First-principles data

With r2SCAN with the coupling to phonons, we obtain for In2Ti5N3 in R-3m a Sommerfeld coefficient γ (r2SCAN, SOC-corrected where applicable) of 19.81 mJ/(mol K²).
Experiment gives Pb2MoO5 (C2/m) a volume of 17.19 Å³/atom (293 K, diffraction). Calculations on lanarkite-type Pb₂MoO₅ with DFT-HSE06 yield a volume per atom of 18 Å3/atom.
With r2SCANh, we obtain for InAl7N8 in Cm a volume per atom of 11 Å3/atom.
Calculations on the (201) surface of Ba3SrMg4F16 in Cm with DFT-r2SCAN yield a γ_surf of 0.7 J/m^2.